Calculated properties

## ZnMg3O4 in Cm
MACE-MPA-0 (machine-learned potential) results
volume: 11 Å³/atom

## SnAl2PbO6 in P4/mmm
DFT (PBE) results
volume: 11 Å³/atom

## Sn4Ga in Ccce
DFT (PBEsol) results
theoretical band gap: 0.0 eV

## Mn3Ge in P63/mmc, +1.2% biaxial strain in the (10-10) plane
DFT (PBE) results
density of states within about 0.2 eV of the Fermi level: 0.857 states/eV per atom
spin polarisation near the Fermi level: 3.83 %
largest spin moment on one atom: 1.716 μB
energy relative to the unstrained cell: 3.389 meV/atom
mean in-plane stress, positive in tension: 1.527 GPa
experiment: Mn3Ge (P63/mmc): ordered moment = 2.2 μB (for Mn, give or take 0.1, at 10 K, by polarised neutron diffraction, on a single crystal)

## cubic perovskite TiBaO3, -0.5% uniaxial strain along [110]
PBE0 results
theoretical band gap: 3.9 eV
experiment: unstrained TiBaO3 (Pm-3m): band gap = 3.41 eV (thermal gap from high-temperature equilibrium conductivity (above 600 C), conductivity minimum vs PO2)

## BiSrNO2 in I4/mcm, at 7.5 GPa
DFT (PBEsol) results
remark: doubtful
density of states within about 0.2 eV of the Fermi level: 0.296 states/eV per atom

## defect chalcopyrite CdAl2S4 in I-4, at 2 GPa
DFT (PBEsol) results
change in volume: -4.383 %

## L12 In3Y
DFT (PBEsol) results
density of states within about 0.2 eV of the Fermi level: 0.443 states/eV per atom
mean Fermi velocity: 7.184 10⁵ m/s

## KO4Cl in F-43m
DFT (PBE) results
remark: without LO-TO splitting
highest zone-center phonon frequency: 1016 cm-1

## BaCdPF in P4/nmm
PET-MAD-S 1.6 (machine-learned potential) results
volume: 22 Å³/atom

## AlIn2P2As in I-4m2
r2SCAN meta-GGA results
shear modulus (Hill average): 36.63 GPa
Young's modulus (Hill average): 93.98 GPa
elastic constant C11: 131.0 GPa
elastic constant C12: 32.03 GPa
elastic constant C13: 55.43 GPa

## ScIn3O6 in R3
r2SCANh results
theoretical band gap: 3.8 eV

## Pd3Cd3P2 in Pm
DFT (PBEsol) results
mean distance from the P site to its first shell of neighbours: 2.775 Å

## TaNb2VSi4 in Pmm2
PET-MAD-S 1.6 (machine-learned potential) results
remark: doubtful: it relaxed to a cell whose proportions differ from the given one's by over 8%
formation energy: -0.3 eV/atom

## Ge2Si3 in Imm2
r2SCAN meta-GGA results
lattice constant a: 3.906 Å
lattice constant b: 3.908 Å
lattice constant c: 27.60 Å
density: 3.619 g/cm³
mean distance to the nearest neighbour: 2.384 Å
shortest distance from Si to its first shell of neighbours: 2.367 Å

## TiSrY2O6 in R32
PW91 results
mean electron effective mass: 1.09 m_e

## NbTiCrN3 in P-3m1, +2.4% uniaxial strain along [0001]
RPBE results
density of states within about 0.4 eV of the Fermi level: 0.453 states/eV per atom
spin polarisation near the Fermi level: 5.30 %
largest spin moment on one atom: 2.364 μB

## InYAl4N6 in Cm
MACE-MPA-0 (machine-learned potential) results
shear modulus (Hill average): 63.21 GPa
Young's modulus (Hill average): 166.5 GPa

## Zn3SSeTe in P3m1
DFT (PBE) results
formation energy: -0.6 eV/atom

## Sc2Se3 in R-3m
r2SCAN+rVV10 results
volume: 24 Å³/atom

## WAlCO in P3m1
r2SCAN meta-GGA results
remark: doubtful: it includes the strain energy of another functional's geometry
formation energy: -0.8 eV/atom

## Ga4B3Sb7 in R3m
PET-OMat-S (machine-learned potential) results
formation energy: 0.2 eV/atom

## FeCo in Cmmm
DFT (PBE) results
remark: doubtful: it includes the strain energy of another functional's geometry
energy relative to the CuPt type structure: -78.70 meV/atom

## HfPbBa2O6 in P4/mmm
DFT (PBE) results
volume: 16 Å³/atom